Benchmark for (C4H6O4)(CH4N2S)2 (P-1)

Volume: experiment: 10.85 Å³/atom (300 K, diffraction); 10.37 Å³/atom (100 K, diffraction) | calculated: r2SCAN+D4 10.1 Å³/atom; PET-OMat-S+D3(BJ) (machine-learned potential) 10.02 Å³/atom; r2SCAN+D3(BJ)-ATM 10.13 Å³/atom; HSE06+D3 10.23 Å³/atom; r2SCAN+rVV10 9.89 Å³/atom; r2SCAN+D3(BJ) 10.02 Å³/atom; rVV10 10.01 Å³/atom